Calculated properties

We ran DD-r2SCANH on CH6N4O4 (P2_1/c) (pressure: 4 GPa) (remark: doubtful: the step to a band edge, which was taken from another method's bands, may not hold here) and found that its computed Eg (direct) is 4.923 eV.
When SnCl2F (I4/mmm) (pressure: 4 GPa) is calculated with HSE06, the computed Eg (direct) is 2.770 eV.
When Cd3Be2STe4 (Cm) is calculated with HSE06, the computed Eg (direct) is 1.997 eV, the G_Hill is 22.76 GPa, the E_VRH is 59.09 GPa, the Poisson's ratio from the Hill-averaged bulk and shear moduli is 0.298, the longitudinal acoustic velocity (polycrystalline average) is 3.821 km/s and the polycrystalline shear wave velocity is 2.050 km/s.
When orthorhombic potassium aluminate (under biaxial strain of -0.8% in the (001) plane) is calculated with HSE06, the computed Eg (direct) is 5.938 eV.
When SnBrI (Pnma) (under biaxial strain of +1.5% in the (001) plane) is calculated with HSE06, the computed Eg (direct) is 3.063 eV.
When BAl3P2As2 (Cmm2) is calculated with HSE12s, the computed Eg (direct) is 1.513 eV.
We ran MN12-SX on PbZn3SSe3 (Pmm2) (under uniaxial strain of +1.5% in the [010] direction, other dimensions fixed) and found that its computed Eg (direct) is 2.179 eV.
We ran sX-LDA on C2I4O2Pt2 (C2/c) (under biaxial strain of -1.6% in the (010) plane) and found that its computed Eg (direct) is 2.172 eV.
When CdHg3MgSe5 (Imm2) (pressure: 3 GPa) is calculated with r²SCAN, the computed Eg (direct) is 0.384 eV.
We ran r2SCANh on Hg3ZnSTe3 (R3m) (+3.6% shear strain between [11-20] and [0001]) and found that its computed Eg (direct) is 0.556 eV.
We ran r²SCAN on SrSnF6 (R-3m) and found that its computed Eg (direct) is 5.813 eV.
We ran DD-r2SCANH on C5H9NO6S (P-1) (under uniaxial strain of +3% in the [001] direction, other dimensions fixed) and found that its computed Eg (direct) is 7.095 eV.
When C6H9N3S2 (P2_1) is calculated with DD-r2SCANH, the computed Eg (direct) is 4.014 eV.
When C4H5F3O3 (P-1) (at 6 GPa) is calculated with HSE06+D3, the computed Eg (direct) is 6.764 eV.
When NaGaTe2 (P-4m2) (ε_biax = +1% in the (001) plane, all other strains zero) is calculated with HSE06, the computed Eg (direct) is 1.152 eV, the median energy of optical transitions is 5.277 eV, the total energy per atom referenced to zero strain is 1.201 meV per atom and the mean in-plane stress σ∥ (positive = tensile) is 0.630 GPa.
We ran HSE06 on In4Ga2P5As (P3m1) (+3% uniaxial strain along [1-100]) and found that its computed Eg (direct) is 0.749 eV, its total energy per atom referenced to zero strain is 6.968 meV per atom and its longitudinal stress in uniaxial tension (+) or compression (−) is 2.926 GPa.
When Pb2ZnS2Se (Cmc2_1) (under biaxial strain of -0.5% in the (001) plane) is calculated with N12-SX, the computed Eg (direct) is 2.300 eV.
When zinc(II) oxide (ZnO) (shear strain of +0.75% between the [11-20] and [1-100] directions) is calculated with HSE06, the computed Eg (direct) is 2.464 eV, the directionally averaged hole effective mass (harmonic mean) is 0.721 m₀, the total energy per atom referenced to zero strain is 0.102 meV per atom and the shear stress τ is 0.351 GPa. In experiments on unstrained ZnO (P63mc), the band gap is 3.4 eV (0 K). In experiments on unstrained ZnO (wurtzite, P63mc), the hole mass is 0.59 m_e (single value).
We ran HSE06 on ScBiO4 (Cmmm) (pressure: 4 GPa) and found that its computed Eg (direct) is 2.075 eV and its directionally averaged hole effective mass (harmonic mean) is 1.554 m₀.
When Sc2O3 (Pbca) is calculated with evGW0@r2SCAN, the computed Eg (direct) is 6.613 eV. Measurements on Sc2O3 (Ia-3) find a band gap of 6.0 eV (approximate).
We ran r²SCAN on Cd8SeTe7 (Pmm2) (with the lattice vectors of Hg8SeTe7) and found that its computed Eg (direct) is 0.992 eV.
We ran HSE06@PBE on orthorhombic silicon diselenide (under biaxial strain of -1.5% in the (001) plane) and found that its computed Eg (direct) is 2.818 eV.
We ran MS2 on ZnVPO6 (Cm) and found that its computed Eg (direct) is 2.737 eV.
When Li2Ba2SbBi (P-6m2) is calculated with LDA, the computed Eg (direct) is 0.737 eV.
We ran GGA-PBEsol on MgCd3Te4 (I-42m) (+0.75% biaxial strain in the (110) plane) and found that its computed Eg (direct) is 0.998 eV.
We ran OFR2 on SbSeBr (P3m1) and found that its computed Eg (direct) is 1.003 eV.
When SrSiOSe2 (P2_12_12_1) (with the lattice vectors of SrGeOSe2) is calculated with HSE06, the computed Eg (direct) is 4.276 eV.
When rhombohedral Lu6MoO12 (-2% [0001] uniaxial strain) is calculated with HSE06, the computed Eg (direct) is 3.445 eV.
When β-tin monoselenide is calculated with r2SCAN+rVV10, the computed Eg (direct) is 0.579 eV. As measured, SnSe (orthorhombic layered Pmcn, Pnma) has a smallest direct gap of 1.05 eV (300 K, polarised white-light reflection/transmission).
When SiGe5N8 (Pm) is calculated with M06-2X, the computed Eg (direct) is 7.495 eV.
We ran PBE0 on NaBeAs (P4/nmm) and found that its computed Eg (direct) is 2.759 eV.
We ran MS-PBEl on SrBi2O6 (P-31m) (pressure: 5 GPa) and found that its computed Eg (direct) is 1.840 eV.